DFT results

crystal, symmetry, case, theory, remark, result, expt.
ordered Hf2.5Ti1.5W3, #6, -, BEEF-vdW, -, "near-Fermi-level density of states (DOS, window half-width ≈ 0.4 eV) 1.276 states/eV per atom", -
Y6Ru4ZnCd, #123, under an applied pressure of 1 GPa, DFT-PBEsol, -, "near-Fermi-level density of states (DOS, window half-width ≈ 0.4 eV) 0.620 states/eV per atom", -
Nb6Cr5Ni, #71, in the unit cell of Nb6Mo5Ni, DFT-r2SCAN, -, "near-Fermi-level density of states (DOS, window half-width ≈ 0.4 eV) 1.045 states/eV per atom; G_Hill 39.45 GPa; polycrystalline Young's modulus (Hill) 107.4 GPa; ν_VRH 0.362; polycrystalline P-wave velocity 4.953 km/s; speed of sound (shear waves, polycrystal) 2.306 km/s", -
Y5HfN6, #12, under an applied pressure of 5 GPa, DFT-HSE06, -, "near-Fermi-level density of states (DOS, window half-width ≈ 0.4 eV) 0.106 states/eV per atom", -
PtBr3, P321, -, DFT-r2SCAN, -, "near-Fermi-level density of states (DOS, window half-width ≈ 0.4 eV) 0.479 states/eV per atom", -
Ge5Si10C, P3m1, +1% biaxial strain in the (0001) plane, rMS-RPBEl, -, "near-Fermi-level density of states (DOS, window half-width ≈ 0.4 eV) 0.054 states/eV per atom", -
HfZrTi2Nb4Ge4, #38, -, DFT (LDA), -, "near-Fermi-level density of states (DOS, window half-width ≈ 0.4 eV) 0.574 states/eV per atom", -
Ti3VS3Se5, #156, in the unit cell of Mo3VS3Se5, rev-vdW-DF2, -, "near-Fermi-level density of states (DOS, window half-width ≈ 0.4 eV) 0.543 states/eV per atom; DOS spin polarization near EF -7.48 %; max. atomic spin moment ms 0.716 μB", -
Ca2FeO3Cl, #129, -, SCAN, -, "near-Fermi-level density of states (DOS, window half-width ≈ 0.4 eV) 0.146 states/eV per atom; DOS spin polarization near EF -57.06 %; max. atomic spin moment ms 3.951 μB", "ordered moment = 3.89 μB (for Fe, 4 K, neutron powder diffraction)"
LuFeSi, Pnma, -, MS2, -, "near-Fermi-level density of states (DOS, window half-width ≈ 0.4 eV) 0.927 states/eV per atom", -
ZrCo6Ge6, #191, -, optB86b-vdW, -, "near-Fermi-level density of states (DOS, window half-width ≈ 0.4 eV) 0.717 states/eV per atom", -
Nb3AlN2, P63/mmc, -, r2SCAN+SOC, -, "near-Fermi-level density of states (DOS, window half-width ≈ 0.4 eV) 0.573 states/eV per atom", -
W10O29, #10, "+1.2% shear, axes [001] and [010]", r2SCAN+SOC, -, "near-Fermi-level density of states (DOS, window half-width ≈ 0.4 eV) 0.108 states/eV per atom", -
NbMn8Fe3, #156, in the unit cell of NbMn8Ru3, DFT-PBEsol, doubtful, "near-Fermi-level density of states (DOS, window half-width ≈ 0.4 eV) 1.341 states/eV per atom; DOS spin polarization near EF -8.67 %; max. atomic spin moment ms 2.210 μB", -
VWMo2Se8, #44, -, GFN1-xTB (tight binding), doubtful: it relaxed to a cell whose proportions differ from the given one's by over 8%, "near-Fermi-level density of states (DOS, window half-width ≈ 0.4 eV) 0.469 states/eV per atom", -
Cs2MoI3Br3, #164, (0001) plane strained biaxially by -1%, DFT-PBEsol, -, "near-Fermi-level density of states (DOS, window half-width ≈ 0.4 eV) 0.423 states/eV per atom; DOS spin polarization near EF 88.86 %; max. atomic spin moment ms 1.676 μB; strain energy 0.877 meV/atom; average of the two in-plane principal stresses (tension taken as positive) -0.375 GPa", -